Simulation summary

| crystal | symmetry | system | experimental value | functional | remark | result |
|---|---|---|---|---|---|---|
| Ga4Se3S | P3m1, No. 156 | - | - | GW (G0W0 from PBE) | - | calculated smallest direct gap 1.863 eV |
| HfZrPb2O6 | R3m, No. 160 | - | - | MACE-MPA-0 (machine-learned potential) | - | volume 15.0 Å³/atom |
| SiO2 (silica) | Pna2_1, No. 33 | +3.6% strain applied along the [001] axis | - | GGA-PBEsol | doubtful | lattice constant b 7.026 Å |
| GeSi7 | I-42m, No. 121 | - | - | r²SCAN | - | volume 20.4 Å³/atom |
| Cd2SeS | R3m | - | - | HSE06@PBE | - | calculated band gap 1.41 eV |
| ZrMoSi4 | P2 | -1.6% uniaxial strain along [001] | - | SevenNet-l3i5 (machine-learned potential) | - | volume 14.9 Å³/atom |
| Ni2Co2GeSi3 | Pm, No. 6 | - | - | GGA-PBE | - | density of states within about 0.2 eV of the Fermi level 0.341 states/eV per atom |
| B2NAs | P-4m2 | +1% biaxial strain in the (110) plane, other dimensions held | - | MACE-MPA-0+D3(BJ) (machine-learned potential) | doubtful: it relaxed to a cell whose proportions differ from the given one's by over 8% | energy relative to the unstrained cell 2.959 meV/atom; mean in-plane stress, positive in tension 4.924 GPa |
| In3BAs4 | R3m, No. 160 | - | - | GGA-PBEsol | - | density of states within about 0.2 eV of the Fermi level 0.059 states/eV per atom |
| ZnHgSe2 | P3m1, No. 156 | +1% (0001) biaxial strain | - | r²SCAN | - | energy relative to the unstrained cell 1.401 meV/atom; mean in-plane stress, positive in tension 0.908 GPa |
| Ni3Ru3Sc2C2 | P-4m2, No. 115 | - | - | PET-OMat-S (machine-learned potential) | - | volume 12.6 Å³/atom |
| Ni4Al2BiSb | Pm | - | - | PET-OMat-S (machine-learned potential) | - | lowest optical phonon at the zone centre (negative if imaginary) 96.16 cm⁻¹ |
| PbSi4C5 | R3m, No. 160 | (0001) in-plane biaxial strain of -3.6%, no out-of-plane cell relaxation | - | GGA-PBE | without LO-TO splitting | top optical phonon 960 cm-1 |
| InBAsSb | Pmm2 | - | - | DFT-LDA | doubtful: it includes the strain energy of another functional's geometry | energy of formation 0.31 eV/atom |
| rhombohedral chromium(III) chloride | R-3, No. 148 | - | optical gap = 1.76 eV (single crystal, low-temperature absorbance) | HSE | - | calculated band gap 3.79 eV |
| SnCdO2 | P2_1/m, No. 11 | 9 GPa | - | PBE+D3(BJ) | doubtful: the gap is so narrow that the bands may be crossed or inverted | calculated band gap 0.09 eV |
| Hg2AsF | R-3m, No. 166 | 10 GPa | - | GGA-PBE | - | density of states within about 0.2 eV of the Fermi level 0.248 states/eV per atom; mean Fermi velocity 6.907 10⁵ m/s |
| FeSe (iron(II) selenide) | - | nanosheet, uniaxial Δa/a0 = -2%, with a the shortest lattice vector | - | r²SCAN | doubtful | density of states within about 0.2 eV of the Fermi level 0.693 states/eV per atom |
| Co4N (tetracobalt nitride) | Pm-3m, No. 221 | - | - | PW91 | - | net moment 1.24 μB/atom |
| CuPt-ordered Ga2PAs | - | (11-20) in-plane biaxial strain of +1.5%, no out-of-plane cell relaxation | unstrained GaP0.5As0.5 (alloy, F-43m): band gap = 2.05 eV | r2SCAN+D3(BJ) | - | calculated band gap 1.26 eV |
| LiAlO2 (lithium aluminum oxide) | P6_3/mmc, No. 194 | - | - | HSE | - | calculated band gap 5.47 eV |
| ZnMgSe2 | P3m1, No. 156 | - | - | GGA-PBEsol | - | mean electron mass 0.13 m_e |
| CdCuS2 | C2/m, No. 12 | - | - | GGA-PBEsol | - | energy of formation -0.28 eV/atom |
| H2MnO2 | C2/m, No. 12 | +2% strain applied along the [100] axis | - | DFT-LDA | - | net moment 0.00 μB/atom |